First-principles data

Within MACE-MPA-0 (machine-learned potential), Hf1 O8 Si1 Zr2 in Cmm2 is found to have a volume per atom of 11.7 Å3/atom. Within PET-OMAD-S (machine-learned potential), WC-type NbN in P-6m2 (pressure: 2.5 GPa) is found to have a volume per atom of 10.6 Å3/atom. In the lab, NbN (P-6m2) at ambient pressure shows a volume of 10.44 Å³/atom (diffraction). ordered InP0.5As0.5 in I-42d (+1.5% [001] uniaxial strain, lateral dimensions fixed) was studied in GFN1-xTB (tight binding), where its E(ε) − E(0) equals 1.483 meV/atom and its uniaxial stress (tension positive) equals 1.141 GPa. Within PET-MAD-S 1.6 (machine-learned potential), Bi2 Ga1 Tl1 in P4/mmm (remark: doubtful: it relaxed to a cell whose proportions differ from the given one's by over 8%) is found to have a bulk modulus B_0 of 39 GPa. ordered Mg0.5Cd0.5Se0.75Te0.25 in P3m1 ((0001) plane strained biaxially by +3.6%) was studied in DFT (PBE), where its calculated smallest valence-to-conduction band gap at the same k-point equals 0.954 eV. gamma-Si3N4 in Fd-3m was studied in MACE-MPA-0+D3(BJ) (machine-learned potential), where its enthalpy of formation equals -1.20 eV per atom. Experiment gives it a formation enthalpy of -776 kJ/mol (powder, oxide melt drop solution calorimetry). C1 Sn1 in P-6m2 was studied in DFT (r2SCAN), where its enthalpy of formation equals 1.64 eV per atom. Al1 B1 P2 in P-4m2 was studied in DFT (PBE) (remark: doubtful), where its static dielectric constant κ equals 11.0. Within RPBE, a freestanding sheet of Bi1 Ge1 Sb1 Te4 (remark: doubtful) is found to have a VBM depth below vacuum of 5.23 eV. Al1 La2 O6 Sc1 in P4/mmm was studied in DFT (PBE), where its unit-cell edge length a equals 5.541 Å, its c equals 3.989 Å, its crystallographic density D_x equals 6.044 g/cm^3 and its mean nearest-neighbour distance equals 2.087 Å. Hf2 Se3 Te3 Zr1 in P3m1 ((0001) plane strained biaxially by -0.5%) was studied in r2SCAN+rVV10, where its average DOS within approximately ±0.2 eV of the Fermi level equals 0.181 states/eV per atom. SiSn in Cm (+2% biaxial strain in the (001) plane) was studied in DFT (PBEsol), where its unit-cell edge length a equals 17.06 Å, its unit-cell parameter b equals 4.651 Å, its c equals 8.512 Å, its crystallographic density D_x equals 5.693 g/cm^3, its mean nearest-neighbour distance equals 2.665 Å and its min. Si–1NN distance equals 2.463 Å. Within LAK, In1 O3 Sc1 in P3m1 (remark: doubtful) is found to have a hole eff. mass (directional harmonic avg.) of 1.126 m0. Ba2 Ca1 O9 Sn3 in P-3m1 was studied in SevenNet-0 (machine-learned potential), where its lowest optical phonon frequency at Γ (imaginary shown as negative) equals -152.8 cm-1. Within DFT-LDA, O3 Rb1 Ta1 in Amm2 is found to have a calculated smallest valence-to-conduction band gap at the same k-point of 2.538 eV. ordered TiVSi1.5Ge0.5 in Pm was studied in LDA (VWN), where its average DOS within approximately ±0.2 eV of the Fermi level equals 0.707 states/eV per atom. chalcopyrite CdGeAs2 in I-42d was studied in DFT (r2SCAN), where its melting point equals 956.6 K. In experiments on it, the melting point is 938 K (chalcopyrite). Co8 Mo1 Nb1 Ta2 in P3m1 was studied in DFT (PBE), where its unit-cell edge length a equals 4.760 Å, its c equals 7.716 Å, its crystallographic density D_x equals 11.21 g/cm^3, its mean nearest-neighbour distance equals 2.481 Å, its min. Ta–1NN distance equals 2.718 Å and its maximum distance from Ta to its first-shell neighbors equals 2.962 Å. Within LAK, B11 TiCu is found to have an average DOS within approximately ±0.2 eV of the Fermi level of 0.536 states/eV per atom and an average v_F of 3.926 10⁵ m/s. Cd1 Ni3 O8 Zn4 in P3m1 was studied in PBE+U, where its enthalpy of formation equals -1.43 eV per atom. ordered Sn0.2Si0.8C in R3m was studied in PET-OMAD-S+D3(BJ) (machine-learned potential), where its polycrystalline shear modulus in the Voigt-Reuss-Hill approximation equals 145.0 GPa, its modulus of elasticity (Hill average) equals 350.0 GPa, its elastic constant C11 equals 409.9 GPa, its elastic constant C12 equals 108.3 GPa, its elastic constant C13 equals 66.61 GPa and its elastic constant C33 equals 490.6 GPa. Co2 Ni1 Se4 in Fd-3m (same cell size and shape as NiCo2S4) was studied in DFT (r2SCAN), where its mean nearest-neighbour distance equals 2.167 Å and its mean distance between the selenium site and the 4 closest atoms equals 2.226 Å. ordered In0.5Ga0.5Sb0.5As0.5 in I212121 was studied in DFT (PBEsol), where its crystallographic density D_x equals 5.608 g/cm^3, its mean nearest-neighbour distance equals 2.567 Å, its unit-cell edge length a equals 6.078 Å, its unit-cell parameter b equals 6.086 Å, its c equals 12.21 Å and its mean distance between the antimony site and the 4 closest atoms equals 2.723 Å. PBr3 in P63 was studied in GW (G₀W₀@PBE), where its calculated smallest valence-to-conduction band gap at the same k-point equals 5.006 eV.